Calculated properties

| compound | symmetry | system | theory | result | experiment |
|---|---|---|---|---|---|
| hexagonal YCo5 | P6/mmm | ε_[11-20] = -1%, uniaxial | AM05 | DOS near EF (about ±0.2 eV) 1.588 states/eV per atom; near-EF spin polarization -73.63 %; maximum local spin moment 1.418 μB | unstrained YCo5 (P6/mmm): ordered moment 1.72 μB (for Co, polarized neutron diffraction) |
| C15 TaV2 | - | - | HSEsol | DOS near EF (about ±0.2 eV) 1.230 states/eV per atom | - |